Task: estimate the HSE06 hybrid DFT result for Hf2CdCaO6 (space group P2_1/m).
Answer: theoretical minimum direct band gap 5.04 eV and theoretical Eg^SOC 5.00 eV

Q: What does HSE06 hybrid DFT give for Zn3Li2O4 (space group P-4m2)?
A: The theoretical minimum direct band gap is 3.22 eV.

Task: estimate the r2SCAN meta-GGA result for Ga5BeSiBAs8 (space group P-42m).
Answer: theoretical minimum direct band gap 1.21 eV

Q: What does HSE06 hybrid DFT give for Cd9O2S7 (space group P2_1)?
A: The theoretical minimum direct band gap is 1.81 eV and the theoretical Eg^SOC is 1.80 eV.

Task: estimate the HSE06 hybrid DFT result for CuNaSi3S7 (space group P3_1).
Answer: theoretical minimum direct band gap 1.93 eV

Q: What does HSE06 hybrid DFT give for thortveitite-type In2Ge2O7?
A: The theoretical minimum direct band gap is 3.86 eV and the theoretical Eg^SOC is 3.86 eV.
Experiment gives it a band gap of 4.43 eV.

Q: What does HSE06 hybrid DFT give for 4H-ZnS (space group P63mc)?
A: The theoretical minimum direct band gap is 3.41 eV.
Experiment gives it a band gap of 3.85 eV (4H).

Task: estimate the HSE06 hybrid DFT result for infinite-layer CuSrO2 (space group P4/mmm).
Answer: theoretical minimum direct band gap 2.71 eV
As measured, CuSrO2 (Cmcm) has an optical gap of 1.42 eV (roughly, for light polarised along the Cu–O chains, at 300 K, by optical absorption and photoreflectance, on a single crystal).

Task: estimate the r2SCAN meta-GGA result for α-quartz GeO2 (space group P3_121).
Answer: theoretical minimum direct band gap 4.28 eV
Measurements on GeO2 (P3121) find a band gap of 6.6 eV (hexagonal, quartz type).

Q: What does HSE06 hybrid DFT give for Sn2GeN4 (space group Fd-3m)?
A: The theoretical minimum direct band gap is 1.94 eV and the theoretical Eg^SOC is 1.95 eV.

Task: estimate the r2SCAN meta-GGA result for TaIrY2O7 (space group Imma).
Answer: theoretical minimum direct band gap 1.05 eV

Q: What does HSE06 hybrid DFT give for Tl2Cd5Te3F6 (space group I-4m2)?
A: The theoretical minimum direct band gap is 2.20 eV and the theoretical Eg^SOC is 1.90 eV.